PBEsol gives the (11-23) surface plane of Ti9C2N4 [P-3c1] a γ_surf of 2.46 J/m².
r²SCAN+rVV10 predicts that Ag2OsBr6 [R-3] has a total magnetic moment per atom of 0.00 μ_B/atom.
r²SCAN+rVV10 gives the (110) surface plane of ordered Cd0.5Zn0.5SnAs2 [I-4] a γ_surf of 0.73 J/m².
HSE06, as a correction to r²SCAN+rVV10 gives the (11-20) surface of GaAlSb2 [R3m] an IP (HSE06) of 4.95 eV and a depth of the HSE06 conduction band edge below the vacuum level at the most stable surface of 3.74 eV.
r2SCAN predicts that CaGe4O9 [C2] has a total magnetic moment per atom of 0.00 μ_B/atom.
Experiment gives Lu3Al5O12 (Ia-3d) a band gap of 7.0 eV (garnet) and a density of 6.73 g/cm³ (garnet, theoretical density from lattice constant). HSE06 predicts that Lu3Al5O12 garnet has a calculated smallest valence-to-conduction band separation at the same k-point of 6.65 eV, a crystal density of 6.70 g/cm^3 and an energy relative to competing phases of -27 meV/atom.
r²SCAN, against HSE06's band edges predicts that vanadium on the phosphorus site in MgP2 [Pna2_1] has a defect donor level below the conduction band edge of 1.19 eV, an energy of the defect's acceptor level (E_VBM = 0) of 0.86 eV, a min(ET − EV, EC − ET) for the deepest defect level of 0.86 eV, a defect-related photoluminescence (PL) peak energy of 0.73 eV and a classical energy barrier to non-radiative capture at the defect of 0.39 eV.
HSE06 gives Ag2IF·H2O [P21] a calculated smallest valence-to-conduction band separation at the same k-point of 2.26 eV.
r2SCAN gives WCoB [Pnma] an E_form of -0.37 eV atom⁻¹.
r2SCAN gives a neutral vacant nitrogen site in Ti4CuN2 [Cmcm] a change in net spin moment caused by a single vacancy of 0.00 μ_B.
the study of a defect in HSE06 (with r²SCAN's lattice and size correction) predicts that chlorine at an interstitial site in monoclinic Cu2GeS3 has an EC − ED (HSE06) of 0.92 eV, a HSE06 defect acceptor level above the VBM of 0.42 eV and a HSE06 depth of the defect's deepest level from the nearer band edge of 0.42 eV.
r²SCAN+rVV10 gives Bi2CuO4 [P4/ncc] a total magnetic moment per atom of 0.00 μ_B/atom.
In experiments on Se (R-3), the volume is 27.51 Å³/atom (diffraction). r²SCAN+rVV10 gives Se [R-3] an average volume per atom of 27.2 Å³ per atom.
r²SCAN+rVV10 gives CuVP2Se6 [P1] a sliding barrier ΔE_slide of 1.38 meV Å⁻².
r²SCANh predicts that Ba8Sr8ThTi15O48 [Imm2] has an E_form of -3.44 eV atom⁻¹.
B3LYP predicts that TlBa7W8O32 [I-4] has a crystal density of 6.31 g/cm^3 and an energy relative to competing phases of 22 meV/atom.